Calculated properties

Q: What does r2SCAN+SOC give for orthorhombic Ti2CN in Pmma?
A: The density of states within about 0.2 eV of the Fermi energy is 0.419 states/eV per atom.

Task: estimate the PET-MAD-S 1.6 (machine-learned potential) result for orthorhombic ScGaAl in Pmma.
Answer: cell volume per atom 17.6 A^3/atom

Q: What does rVV10 give for rhombohedral TiAs2S6 in R3?
A: The c33 is 31.86 GPa, the c44 is 6.59 GPa, the maximum zone-centre vibrational frequency of the computational cell is 371.3 1/cm and the ν (Hill average) is 0.247.

Task: estimate the WC result for Pb3SnO6 in R-3 (+1% uniaxial strain along [11-20]).
Answer: calculated smallest direct gap 1.408 eV

Task: estimate the PET-OMAD-S (machine-learned potential) result for monoclinic MgAg2SiSe2S2 in Pc.
Answer: incompressibility 53 GPa

Task: estimate the SOGGA result for orthorhombic BaAgGa3 in Fmm2.
Answer: cell volume per atom 21.9 A^3/atom

Task: estimate the DFT-r2SCAN result for CuAlSe2 in P42/m (+1.5% biaxial strain in the (001) plane).
Answer: cell volume per atom 27.1 A^3/atom
In experiments on unstrained CuAlSe2 (I-42d), the volume is 21.54 Å³/atom (diffraction).

Task: estimate the MACE-MPA-0 (machine-learned potential) result for rhombohedral SrMgS2O8 in R-3 (+3% biaxial strain in the (0001) plane).
Answer: cell volume per atom 12.8 A^3/atom